DFT results

Formula & Space group & System & Method & Remark & Result & measured \\
\hline
ordered GeS$_{0.5}$Se$_{0.5}$ & - & nanosheet & PBEsol & doubtful: it relaxed to a cell whose proportions differ from the given one's by over 8% & ionization potential 4.40 eV & - \\
cubic lead hafnate & - & - & PBE & - & bulk modulus 167 GPa & PbHfO3 (orthorhombic perovskite, Pbam): bulk modulus = 142 GPa \\
manganese diboride & P6/mmm, No. 191 & - & PBEsol & - & volume 7.4 Å³ per atom & volume = 7.92 Å³/atom (diffraction) \\
PdRu2Si3 & P4mm & - & LDA & - & volume 13.1 Å³ per atom & - \\
Sn3N4 & I-43d & - & PET-OMat-S (machine-learned potential) & - & shear modulus (Hill average) 43.80 GPa; Young's modulus (Hill average) 113.1 GPa; elastic constant C11 114.0 GPa; elastic constant C12 78.26 GPa; elastic constant C44 78.54 GPa; Poisson's ratio (Hill average) 0.291 & Sn3N4 (γ, spinel, Fd-3m): shear modulus = 64 GPa (nanoindentation) \\
W4S5Te3 & Cm & - & PBE0+D3(BJ)-ATM & - & theoretical smallest direct gap 2.126 eV & - \\
Sn$_2$InTaO$_6$ (tin indium tantalum oxide) & P4/mmm, No. 123 & - & PBEsol & - & theoretical smallest direct gap 1.689 eV & - \\
MnCoFe$_2$ intermetallic & C2/m, No. 12 & - & LDA & - & density of states within about 0.2 eV of the Fermi level 1.685 states/eV per atom; mean Fermi velocity 2.746 10⁵ m/s; largest spin moment on one atom 0.000 μB & - \\
Y2ScInN4 & Cm & +2% biaxial strain in the (001) plane & PET-OMAD-S (machine-learned potential) & - & energy relative to the unstrained cell 9.622 meV/atom; mean in-plane stress, positive in tension 5.548 GPa & - \\
HfN & P-6m2 & - & PET-OMAD-S (machine-learned potential) & - & volume 11.7 Å³ per atom & HfN (Fm-3m): volume = 11.53 Å³/atom (diffraction) \\
ordered Hf$_{0.5}$Zr$_{0.5}$Se$_2$ & - & nanosheet, on the lattice of HfZrS4 & r2SCAN & - & electron affinity 5.16 eV & - \\
GeN$_4$Si$_2$ & P2$_1$/m, No. 11 & -1.2% biaxial strain in the (100) plane & PBEsol & - & volume 10.9 Å³ per atom & - \\
ordered Sn$_{0.5}$Ge$_{0.5}$C & Cm, No. 8 & -0.5% biaxial strain in the (001) plane & HSE06@PBE & - & theoretical band gap 2.87 eV & - \\
rhodium aluminide & P-6m2, No. 187 & on the lattice of RhCo & PBE & - & theoretical band gap 0.00 eV & - \\
ordered Sn$_{0.25}$Si$_{0.75}$ & P-4m2, No. 115 & +2% biaxial strain in the (110) plane & r2SCAN & without LO-TO splitting & top optical phonon 445 cm⁻¹ & - \\
As$_2$FePdSe$_2$ & P2$_1$, No. 4 & - & PBEsol & - & lattice constant a 5.850 Å; lattice constant b 5.846 Å; lattice constant c 5.867 Å; density 7.781 g/cm³; mean distance to the nearest neighbour 2.356 Å; β of the conventional cell 90.54 ° & - \\
ordered AlP$_{0.4}$As$_{0.6}$ & R3m, No. 160 & - & GFN1-xTB (tight binding) & - & volume 21.5 Å³ per atom & - \\
Ti4CoMgO8 & #216 & - & MACE-MPA-0 (machine-learned potential) & - & shear modulus (Hill average) 47.16 GPa; Young's modulus (Hill average) 130.2 GPa; elastic constant C11 236.3 GPa; elastic constant C12 153.0 GPa; elastic constant C44 51.21 GPa; Poisson's ratio (Hill average) 0.380 & - \\
ordered AlP$_{0.5}$As$_{0.5}$ & R3m, No. 160 & - & PBE & - & mean electron mass 0.33 electron masses & - \\
V2STe2 & P-6m2 & +3.6% shear strain between [1-100] and [11-20] & PBEsol & - & spin polarisation near the Fermi level -51.68 %; largest spin moment on one atom 1.088 μB; energy relative to the unstrained cell 1.431 meV/atom; shear stress 0.724 GPa & - \\
InGaSb2 & P3m1 & -1.5% uniaxial strain along [0001] & PBEsol & - & volume 31.3 Å³ per atom & - \\
ordered Ga$_{0.5}$Al$_{0.5}$As & P3m1, No. 156 & - & PBEsol & - & lowest optical phonon at the zone centre (negative if imaginary) 52.06 cm⁻¹ & - \\
Sr2TiPbO6 & P4/mmm & on the lattice of Ba2TiPbO6 & PBEsol & - & theoretical smallest direct gap 1.308 eV & - \\
LuGa$_2$AlO$_6$ (lutetium gallium aluminum oxide) & R3, No. 146 & on the lattice of ScGa2AlO6 & PBE & - & mean electron mass 0.34 electron masses & - \\